Calculated properties

Compound	Symmetry	Case	experimental value	Method	Remark	Volume [Å³ per atom]
CrSrF<sub>4</sub>	I4/mcm, no. 140	no spin	CrSrF4 (I4/mcm): volume = 14.64 Å³/atom (diffraction)	PBEsol	doubtful: it relaxed to a cell whose proportions differ from the given one's by over 8%	14.4
HfS<sub>2</sub>	P4<sub>2</sub>/nmc, no. 137	-	-	r2SCAN+rVV10	-	20.1
Hf<sub>2</sub>CAs	P6<sub>3</sub>/mmc, no. 194	-	-	PBEsol	-	15.5
FeCoPtNi	P2/m	-	-	PET-OMat-S (machine-learned potential)	-	12.5
LaGeBi2	P4/mmm	-	-	MS-PBEl	-	27.8
CoCsS<sub>2</sub>	Immm, no. 71	-	-	PBEsol	-	25.8
Mg2GeO4	Fd-3m	at 2.5 GPa	Mg2GeO4 (Fd-3m) at ambient pressure: volume = 10.01 Å³/atom (diffraction)	HSE06	-	9.9
NbCu7	Fm-3m	-	-	HISS	doubtful	13.2